Simulation summary

We ran PBEsol on a neutral Rh interstitial in La2Rh4InSn3 (P-4m2) (30-atom cell) and found that its DOS near E<sub>F</sub> (about ±0.4 eV) is 0.602 states/eV per atom.
We ran SevenNet-0 (machine-learned potential) on a neutral Cu interstitial in half-Heusler MgCuSb (F-43m) (24-atom cell, from the pure elements) and found that its E<sub>f</sub> is 0.9 eV.
We ran MACE-MPA-0 (machine-learned potential) on the point defect V<sub>Co</sub><sup>0</sup> in Hf<sub>3</sub>Co<sub>2</sub>Zn<sub>3</sub> (P31m, no. 157) (24-atom cell, chemical potentials of the pure elements) and found that its E<sub>f</sub> is 1.1 eV.
When the (10-10) surface of kotulskite (PdTe) (P63/mmc) (3.6 Å film) is calculated with r2SCAN, the workfunction is 4.8 eV.
We ran PBEsol on Mg<sub>2</sub>Zn<sub>2</sub>S<sub>3</sub>Te(010) (Cm, no. 8) (t<sub>film</sub> = 6.0 Å) and found that its γ<sub>surf</sub> is 0.4 J/m2.
We ran HSE06 on a neutral Sr vacancy in SrNi2Ge (P63/mmc) (32-atom cell) and found that its DOS near E<sub>F</sub> (about ±0.4 eV) is 0.424 states/eV per atom.
We ran r2SCAN on the point defect Ge<sub>Al</sub> in WZnAl<sub>2</sub> (I4/mmm, no. 139) (1/18 substitution) and found that its cell parameter a is 3.770 Å, its unit cell dimension c is 8.209 Å, its mean distance between the dopant and its 12 nearest neighbours is 2.763 Å and its relative change in volume per atom is -0.003 %.
We ran PBEsol on HfGe (Fm-3m) and found that its bulk elastic modulus is 126 GPa.
We ran EAM (force field) on Pt<sub>4</sub>CuAl<sub>3</sub> (Fmmm, no. 69) (remark: doubtful: it relaxed to a cell whose proportions differ from the given one's by over 8%) and found that its bulk elastic modulus is 194 GPa.
When the point defect Ge<sub>Si</sub> in CoPdSi (P4/nmm, no. 129) (1/8 substitution) is calculated with PBEsol, the substitution energy E<sub>sub</sub> is 0.8 eV.
We ran MS-B86bl on the point defect V<sub>Ni</sub><sup>0</sup> (12-fold site) in Ni<sub>6</sub>BSi<sub>2</sub> (P31m, no. 157) (27-atom cell, chemical potentials of the pure elements) (remark: doubtful: it includes the strain energy of another functional's geometry) and found that its E<sub>f</sub> is 1.7 eV.
We ran SCAN+rVV10 on the point defect V<sub>Sn</sub><sup>0</sup> in YNbSn (P4/nmm, no. 129) (24-atom host supercell) and found that its DOS near E<sub>F</sub> (about ±0.4 eV) is 0.879 states/eV per atom.
We ran r²SCAN+D3(BJ)-ATM on the point defect K<sub>i</sub><sup>0</sup> in K<sub>4</sub>Cu<sub>2</sub>AsSb (Amm2, no. 38) (32-atom cell, chemical potentials of the pure elements) (remark: doubtful: it includes the strain energy of another functional's geometry) and found that its E<sub>f</sub> is 1.7 eV.
When the (001) surface of FeZn2 (Cmcm) (10.5 Å film) is calculated with r²SCAN+rVV10 (remark: doubtful: it includes the strain energy of another functional's geometry), the γ<sub>surf</sub> is 1.6 J/m2.
When YSc<sub>2</sub>Ir<sub>3</sub> (P4/mmm, no. 123) is calculated with PET-OMat-S (machine-learned potential), the isotropic shear modulus μ (Hill approximation) is 61.20 GPa, the Young's modulus E in the Hill approximation is 161.4 GPa, the C<sub>11</sub> is 217.5 GPa, the C<sub>12</sub> is 110.3 GPa, the C<sub>13</sub> is 112.4 GPa and the C<sub>33</sub> is 231.6 GPa.
We ran PET-MAD-S 1.6 (machine-learned potential) on Zr<sub>3</sub>TaSi<sub>2</sub> (Fmm2, no. 42) and found that its bulk elastic modulus is 132 GPa.
When ThSe<sub>2</sub>Cl<sub>2</sub> (C2/m, no. 12) is calculated with rVV10 (remark: doubtful), the hole effective mass (harmonic mean over directions) is 1.010 m0.
When BaPd<sub>2</sub>Cu<sub>3</sub> (P6/mmm, no. 191) is calculated with r²SCAN+SOC, the DOS near E<sub>F</sub> (about ±0.4 eV) is 0.290 states/eV per atom.
We ran r2SCAN on Ti<sub>6</sub>C<sub>2</sub>O(001) (P4<sub>2</sub>/mnm, no. 136) (t<sub>film</sub> = 4.6 Å) and found that its workfunction is 3.5 eV.
We ran MS-PBEl on the point defect N<sub>C</sub> (next to 1 Ti and 3 W) in WTiSiC<sub>3</sub> (P3m1, no. 156) (1/12 substitution) (remark: doubtful: it includes the strain energy of another functional's geometry) and found that its substitution energy E<sub>sub</sub> is -1.5 eV.
We ran r2SCAN on Sr<sub>2</sub>Cu<sub>3</sub>O<sub>5</sub> (Immm, no. 71) and found that its cell parameter a is 3.427 Å, its b lattice parameter is 3.918 Å, its unit cell dimension c is 18.51 Å, its theoretical density is 5.958 g cm⁻³, its mean nearest-neighbour (NN) spacing is 2.079 Å and its average bond length from O to its 2 closest atoms is 1.963 Å.
We ran HSE06 on the point defect V<sub>Se</sub><sup>0</sup> (site 1 of 2) in Cd<sub>3</sub>ZnSe<sub>2</sub>Te<sub>2</sub> (R3m, no. 160) (32-atom host supercell) and found that its computed largest energy gap near the Fermi level is 1.046 eV and its computed energy gap between occupied and unoccupied states is 1.046 eV.
We ran r2SCAN on the point defect Zn<sub>In</sub> (site 3 of 3) in In<sub>3</sub>Ga<sub>5</sub>P<sub>2</sub>As<sub>6</sub> (P1, no. 1) (1/6 substitution) and found that its substitution energy E<sub>sub</sub> is 0.4 eV.
When Cd<sub>2</sub>ZnSe<sub>3</sub> (P31m, no. 157) is calculated with HISS, the computed E<sub>gap</sub> is 2.1 eV. Experimentally, Cd2ZnSe3 (alloy, P63mc) has a band gap of 1.99 eV (295 K, photoluminescence).
We ran SevenNet-l3i5 (machine-learned potential) on a freestanding sheet of NbCrS<sub>5</sub> (P2<sub>1</sub>/m, no. 11) (1L) (remark: doubtful: it includes the strain energy of another functional's geometry) and found that its heat of formation is -0.7 eV per atom.
We ran PBEsol on a neutral Ge-on-Ga antisite (site 3 of 3) in Ba2ZnGa4Ge3 (P-4m2) (30-atom cell) and found that its DOS near E<sub>F</sub> (about ±0.4 eV) is 0.311 states/eV per atom.
We ran PBEsol on ZrTiCoGe (Pmc2<sub>1</sub>, no. 26) and found that its heat of formation is -0.6 eV per atom.
When ordered GaSe<sub>0.25</sub>S<sub>0.75</sub> (C2/m, no. 12) is calculated with HSE06+D3, the mean interlayer spacing ⟨d⟩ is 8.023 Å.
We ran r²SCAN+SOC on Ba<sub>3</sub>Mg<sub>4</sub>Zn<sub>4</sub> (I-42m, no. 121) and found that its DOS near E<sub>F</sub> (about ±0.4 eV) is 0.784 states/eV per atom.
We ran r2SCAN on Hg3SeTe2 (Imm2) and found that its cell parameter a is 4.559 Å, its b lattice parameter is 13.69 Å and its unit cell dimension c is 6.430 Å.
We ran RS-DDH on the point defect V<sub>Pm</sub><sup>0</sup> in hexagonal promethium oxide (30-atom host supercell) (remark: 4f levels left out; 4f moments left out) and found that its computed largest energy gap near the Fermi level is 3.709 eV, its computed energy gap between occupied and unoccupied states is 1.672 eV, its total spin magnetic moment of the cell is 3 μB and its largest local spin magnetic moment μ<sub>spin</sub> is 0.669 μB.
We ran LDA on MgY<sub>2</sub>Ni (P4/mmm, no. 123) and found that its DOS near E<sub>F</sub> (about ±0.4 eV) is 0.785 states/eV per atom.